First-principles data

Calculations on Sr2FeMoO6 (I4/m) with DFT (PBEsol) yield a volume of 12.1 Å³/atom. Experiment gives Sr2FeMoO6 (I4/mmm) a volume of 12.28 Å³/atom (diffraction).
Calculations on a Ge atom occupying a Pd lattice site (Ge_{Pd}) in L12 Cu3Pd (sublattice concentration 1/8) with DFT (PBEsol) yield a substitution energy of -0.03 eV.
With r²SCAN+rVV10, we obtain for a neutral W-site vacancy (V_{W}) in tungsten tetrachloride (C2/m) (40 atoms per supercell) (remark: doubtful) a largest spin moment on one atom of 0.310 μB.
Calculations on Ir4CoAl5 (P4/mmm) with r2SCAN meta-GGA yield a density of states within about 0.2 eV of the Fermi level of 0.167 states/eV per atom, a spin polarisation near the Fermi level of 39.36 %, a shear modulus (Hill average) of 133.4 GPa, a Young's modulus (Hill average) of 336.5 GPa, an elastic constant C11 of 415.0 GPa and an elastic constant C12 of 142.8 GPa.
Calculations on CdGa2O4 (Ama2) with DD-RSH-CAM yield a calculated widest gap near the Fermi level of 4.295 eV and a calculated gap between filled and empty levels of 4.295 eV. Experiment gives CdGa2O4 (Fd-3m) a band gap of 3.5 eV (powder, diffuse reflectance).
Calculations on a neutral Si antisite on the Sc site (Si_{Sc}) in V-phase AlSc2Si2 (30 atoms per supercell) with mBEEF yield a density of states within about 0.4 eV of the Fermi level of 0.363 states/eV per atom.
With r²SCAN+SOC, we obtain for the (100) surface of Ti-Pt compound Ti2Pt (I4/mmm) (6.3 Å slab) a surface energy of 2.28 J/m2.
With HSE06 hybrid DFT, we obtain for barium yttrium oxide (Fd-3m) a volume of 17.5 Å³/atom.